Computed values

CaWO4 (P2/c), +1.6% biaxial strain in the (100) plane / PET-MAD-S 1.6 (machine-learned potential) / V/N: 12.9 Å³/atom; vs experiment: unstrained CaWO4 (I41/a): volume 13.02 Å³/atom (298 K, diffraction)
Sc₂TiGaC (P4/mmm) / PET-OMat-S (machine-learned potential) / V/N: 16.7 Å³/atom
BaScSiF (P4/nmm), (100) in-plane biaxial strain of -1.5% / MACE-MPA-0 (machine-learned potential) / V/N: 24.9 Å³/atom
A15 Nb₃In, (110) in-plane biaxial strain of +0.5% / r2SCAN+SOC / V/N: 18.7 Å³/atom; vs experiment: unstrained Nb3In (Pm-3n): volume 18.64 Å³/atom (diffraction)
OsO4 (I-42m), at 2 GPa / DFT-LDA / V/N: 13.1 Å³/atom; vs experiment: OsO4 (C2) at ambient pressure: volume 16.43 Å³/atom (diffraction)
delta-WN (P-6m2) / optB86b-vdW / V/N: 10.2 Å³/atom; vs experiment: volume 10.23 Å³/atom (diffraction)
BeZn4S4Te (R3m) / DFT (PBEsol) / V/N: 19.8 Å³/atom
MgZnO₂ (P4/nmm), pressure: 4 GPa / DFT-LDA / V/N: 9.1 Å³/atom
Cs₂GaF₅ (P4/mmm) / DFT (PBEsol) / V/N: 21.2 Å³/atom
AlB₃P₃As (Pm) / optB88-vdW / V/N: 14.5 Å³/atom
Ta₃AlC (Cmcm) / DFT (PBEsol) / V/N: 14.6 Å³/atom
PtCoO₂ delafossite / PET-OMAD-S (machine-learned potential) / V/N: 10.1 Å³/atom
Cu2HgIn2Se5 (Cm) / DFT-LDA / V/N: 24.5 Å³/atom
Cd₄STe₃ (I-42m) / PBEsol+D3 / V/N: 30.8 Å³/atom
ZrTiAu₈ (P4/m) / HISS+SOC / V/N: 17.2 Å³/atom
AlSF (P4/nmm) / PET-OMat-S (machine-learned potential) (remark: doubtful: it relaxed to a cell whose proportions differ from the given one's by over 8%) / V/N: 15.6 Å³/atom
HfZr₄S₃Se₇ (P3m1), ε_[11-20] = +3%, uniaxial / rVV10 / V/N: 25.5 Å³/atom
Ba₃As₂O₈ (R-3m) / DFT (r2SCAN) / V/N: 15.8 Å³/atom; vs experiment: volume 15.63 Å³/atom (diffraction)
CsNa₂F₃ (Immm) / r2SCAN+D3(BJ)-ATM / V/N: 17.0 Å³/atom
HfIrSn (F-43m) / optB88-vdW / V/N: 21.4 Å³/atom
K2OsZnC6N6 (Fm-3m) / DFT-LDA / V/N: 17.8 Å³/atom
Au2AgZn (Fm-3m), at 16 GPa / SCAN+rVV10 / V/N: 14.8 Å³/atom
Ba₂CaSrTaNbO₉ (P3m1) / DFT (r2SCAN) / V/N: 15.3 Å³/atom
Bi3AlSe6 (R3m) / rVV10 / V/N: 28.0 Å³/atom
Na₄Ag₂Br₃Cl₃ (Amm2) / AM05 / V/N: 24.1 Å³/atom
Ba₃Hf₂SnO₉ (P-3m1) / DFT (PBEsol) / V/N: 14.2 Å³/atom
Sc₃Ni₆Zn₂In (Immm) / SevenNet-0 (machine-learned potential) / V/N: 14.4 Å³/atom
BaPdZn₂ (R-3m), (0001) in-plane biaxial strain of +3.6% / hybrid DFT (HSE06) / V/N: 26.1 Å³/atom
CdZnTe₂ (Pmm2) / hybrid DFT (HSE06) / V/N: 32.1 Å³/atom
Li₅GaO₄ (P2/m) / MS-PBEl / V/N: 8.3 Å³/atom; vs experiment: Li5GaO4 (Pbca): volume 9.60 Å³/atom (diffraction)
NbNi (P4/nmm) / DFT (r2SCAN) / V/N: 14.4 Å³/atom
NiAs-type NbS (P6₃/mmc), ε_[1-100] = +1%, uniaxial / DFT (r2SCAN) / V/N: 15.7 Å³/atom; vs experiment: unstrained NbS (P63/mmc): volume 15.42 Å³/atom (diffraction)